With DFT-PBE, we obtain for cubic AuLi3 [Fm-3m, no. 225] (uniaxial strain ε = +1.5% along [001]) a volume of 15.4 A^3/atom. Experimentally, unstrained AuLi3 (Fm-3m) has a volume of 15.64 Å³/atom (diffraction).